- Al2CoIr2FeSc2 [P-4m2]: MACE-MPA-0 (machine-learned potential) shear modulus (Hill average) 83.74 GPa, Young's modulus (Hill average) 213.4 GPa, elastic constant C11 275.0 GPa, elastic constant C12 86.32 GPa, elastic constant C13 111.6 GPa, elastic constant C33 249.4 GPa
- Sb5Ga3N4As4 [R3m]: GAM density of states within about 0.4 eV of the Fermi level 0.255 states/eV per atom
- GaNiSi2O6 [R3], R3 atomic arrangement with 23% mixed pairs: MACE-MPA-0 (machine-learned potential) (remark: doubtful: a label or description may not fit the structure that was computed) energy relative to the R3 order with 100% unlike pairs -60.85 meV/atom
- IrNb3 [Pm-3n], +1.2% (111) biaxial strain: r²SCAN density of states within about 0.2 eV of the Fermi level 0.600 states/eV per atom, energy relative to the unstrained cell 4.779 meV/atom, mean in-plane stress, positive in tension 3.998 GPa
- Gd2S3-type Y2O3 [Pnma]: HSE theoretical band gap 4.29 eV [measured: Y2O3 (cubic, Ia-3): band gap = 5.6 eV]
- SnCo2Ni5 [I4/mmm], external pressure of 10 GPa: r²SCAN magnetic moment 0.74 μB/atom
- Al4InN2As3 [R3m]: SevenNet-0 (machine-learned potential) formation energy -0.36 eV/atom
- Mn2Fe2PdPt5Ni6 [Fmm2]: r²SCAN magnetic moment 1.33 μB/atom
- hexagonal NiMg2, +0.75% [11-20]/[1-100] shear strain: MACE-MPA-0 (machine-learned potential) energy relative to the unstrained cell 0.095 meV/atom, shear stress 0.234 GPa
- PbBiBa2S6 [P4/mmm]: SCAN density of states within about 0.2 eV of the Fermi level 0.467 states/eV per atom
- Cd3Zn2S3Te2 [I-4m2]: PET-OMAD-S (machine-learned potential) (remark: without LO-TO splitting) highest zone-center phonon 280 cm-1
- Sn2Cd3Se2Te3 [C2/m]: HSE density of states within about 0.2 eV of the Fermi level 0.040 states/eV per atom
- N [R-3c]: GW (G0W0 from r²SCAN) theoretical smallest direct gap 13.63 eV [measured: N2 (Pa-3): optical gap = 8.5 eV (film, 6 K, VUV absorption)]
- Na2LiNiH6 [Fm-3m]: GGA-PBEsol lowest optical phonon at the zone centre (negative if imaginary) 174.2 cm⁻¹
- Fe2Co9Pd [P3m1], -2% uniaxial strain along [0001]: GGA-PBEsol mean transverse strain 0.457 %
- ordered ZnSe0.25S0.25Te0.5 [Ama2]: PET-OMat-S (machine-learned potential) bulk modulus 51 GPa